compound, space group, case, functional, remark, result, experiment
VTi3Si8, #25, -, PET-OMAD-S (machine-learned potential), -, lowest zone-center optical phonon frequency (negative if imaginary) 114.6 1/cm, -
ZnCdSe2, #156, +3.6% (0001) biaxial strain, HSE06 hybrid DFT, -, theoretical band gap 1.6 eV, "unstrained ZnCdSe2 (alloy, F-43m): band gap 2.1 eV (experimental value quoted from Adachi's 2009 compilation)"
NbMoB4, Pmmm, -, MACE-MPA-0 (machine-learned potential), -, bulk modulus B 268 GPa, -
YLuSe2F2, #166, +1.6% (0001) biaxial strain, HSE06@PBE, -, "theoretical direct gap Eg,dir 3.989 eV", -
Ga3AlN4, #156, -0.75% strain applied along the [0001] axis, PET-OMAD-S+D3(BJ) (machine-learned potential), -, mean atomic volume 11 A^3/atom, -
Sn2NF4Cl, #47, -, DFT-LDA, doubtful, lowest zone-center optical phonon frequency (negative if imaginary) -238.7 1/cm, -
Fe8Co5Ni3, #10, "biaxially strained by +1.6% in the (001) plane, cell otherwise fixed", DFT (PBEsol), -, theoretical band gap 0.0 eV, -
tetragonal BaSnF4, -, "biaxially strained by -2.4% in the (001) plane, cell otherwise fixed", PBE+D3(BJ), -, average nearest-neighbor distance 2.331 Å; shortest Sn–neighbor distance in the first coordination shell 2.116 Å; longest Sn bond length in the first coordination shell 2.249 Å, -